Simulation summary

crystal, space group, system, method, remark, result, experiment
Ba2TlPCl2, P-6m2, -, DFT (r2SCAN), doubtful, harmonic mean of the directional hole effective masses 4.426 m_e, -
SrPd4O8, R-3m, "biaxial ε_∥ = -1.5%, (0001) plane", BEEF-vdW, -, total energy per atom referenced to zero strain 4.091 meV atom⁻¹; average in-plane stress (tensile positive) -2.841 GPa, -
BaCa2NP, P4/mmm, -, DFT-PBEsol, -, volume per atom 24.0 Å³ per atom, -
Zr2Mo2CN3, Imm2, -, DFT-PBEsol, -, volume per atom 11.2 Å³ per atom, -
Nb5W4, I4/mmm, "(001) in-plane biaxial strain of -1.5%, no out-of-plane cell relaxation", BLYP, -, average DOS within approximately ±0.2 eV of the Fermi level 0.679 states/eV per atom, -
Ca3TaO6, C2/m, "biaxial ε_∥ = +1.5%, (100) plane", DFT (r2SCAN), -, longest Ca bond length in the first coordination shell 2.414 Å; strain component in the direction normal to (100) -1.542 %, -
BaCaSbBr, R-3m, -, LAK, -, enthalpy of formation -1.73 eV per atom, -
NiSiP2, P-4m2, "biaxial ε_∥ = -0.5%, (001) plane", MACE-MPA-0 (machine-learned potential), -, volume per atom 16.8 Å³ per atom, -
CoCu4In, F-43m, "biaxial ε_∥ = -0.8%, (001) plane", DFT (r2SCAN), "doubtful: the cells may be in different spin or electronic states, so their differences needn't come from the stated change", magnetic moment 0.33 μ_B/atom, -
TlSe-type InGaSe2, -, "biaxial ε_∥ = +1.2%, (001) plane", HSEsol+SOC, doubtful: the gap is so narrow that the bands may be crossed or inverted, calculated VBM–CBM gap 0.05 eV, -
MgVF6, C2/m, -1% biaxial strain in the (100) plane, DFT-PBEsol, -, volume per atom 13.2 Å³ per atom, -
CuAl2-type iron digermanide, -, -, DFT (r2SCAN), -, magnetic moment 0.56 μ_B/atom, -
tetrafluorobenzene (C6H2F4), P2_1/c, at 6 GPa, rVV10, -, volume per atom 8.8 Å³ per atom, "C6H2F4 (P21/c) at ambient pressure: volume = 11.81 Å³/atom (173 K, diffraction)"
Sc2AuAl, P4/mmm, -, vdW-DF3-opt1, -, average DOS within approximately ±0.2 eV of the Fermi level 0.720 states/eV per atom; average band velocity magnitude at E_F 3.235 10⁵ m/s, -
InAl2BP4, Imm2, -, hybrid DFT (HSE06), -, calculated VBM–CBM gap 0.00 eV, -
Sr2LuInTe4, Imma, "C2/m ordering, 62% unlike pairs", DFT-PBEsol, -, volume per atom 32.9 Å³ per atom, -
Cs2La2TeSe3, P3m1, -, optPBE-vdW, -, volume per atom 38.4 Å³ per atom, -
N2O, Pnma, +1.12% shear strain between [001] and [100], rev-vdW-DF2, doubtful, harmonic mean of the directional hole effective masses 7.445 m_e, -
Ca4Mn3Zn, Pmm2, at 1.5 GPa, PBEsol+DMFT, -, highest long-lived on-site d-electron moment in the paramagnetic (PM) phase 3.764 μB; largest instantaneous d-shell magnetic moment 3.821 μB, -
LiCuSe, P6_3/mmc, -, DFT (LDA), -, calculated minimum direct band gap 0.499 eV, -
AgNaIn2Te4, I-42m, -, SCAN, doubtful: it includes the strain energy of another functional's geometry, enthalpy of formation -0.46 eV per atom, -
Fe6CoAl, P4/mmm, -, WC, -, magnetic moment 1.87 μ_B/atom, -
CuAuLi8, I4_1/a, "biaxial ε_∥ = -0.5%, (001) plane", DFT (r2SCAN), -, average DOS within approximately ±0.4 eV of the Fermi level 0.341 states/eV per atom, -
TiNb2, Cmcm, "biaxial ε_∥ = +1%, (100) plane", DFT (r2SCAN), -, longest Ti bond length in the first coordination shell 3.303 Å; strain component in the direction normal to (100) -1.173 %, -